In3Sn [Cmmm] (+1.5% biaxial strain in the (010) plane, other dimensions held) was studied in PET-OMAD-S (machine-learned potential) (remark: doubtful: it relaxed to a cell whose proportions differ from the given one's by over 8%), where its energy relative to the unstrained structure equals 3.164 meV/atom and its average of the two in-plane principal stresses (tension taken as positive) equals 1.259 GPa.

Within GFN1-xTB (tight binding), In3BAs4 [R3m, rhombohedral] is found to have a V/N of 24 Å^3/atom.

Experimentally, CaB6 (Pm-3m) has a band gap of 1.15 eV (cubic hexaboride, single crystal, ARPES combined with RIXS and x-ray absorption). Within rVV10, CaB6 [Pm-3m, cubic] is found to have a computed bandgap of 0.0 eV.

Within GGA-PBEsol, NaSbSe2 [R-3m, rhombohedral] is found to have a Voigt–Reuss–Hill shear modulus of 23.12 GPa, an E_Hill of 58.05 GPa, a second-order elastic constant C11 of 81.82 GPa, a second-order elastic constant C12 of 23.56 GPa and a second-order elastic constant C13 of 24.57 GPa.

NbLi2SbO6 [R3, rhombohedral] was studied in GGA-PBEsol, where its calculated density equals 4.798 g cm⁻³, its mean NN distance equals 1.978 Å, its a equals 5.229 Å, its unit-cell edge length c equals 14.23 Å and its ⟨d⟩ from the Sb site to its 6 NNs equals 2.007 Å.

PbAg2GeSe4 [Ama2, orthorhombic] was studied in optB88-vdW, where its computed minimum vertical band gap equals 1.090 eV.

Zn5HgS4Se2 [Cm, monoclinic] (+0.5% biaxial strain in the (001) plane) was studied in r²SCAN, where its hole effective mass (harmonic mean over directions) equals 0.441 mₑ, its energy relative to the unstrained structure equals 0.461 meV/atom and its average of the two in-plane principal stresses (tension taken as positive) equals 0.677 GPa.

CoFe3 [Pm-3m, cubic] was studied in GGA-PBEsol (remark: doubtful), where its ΔH_f equals 0.1 eV per atom.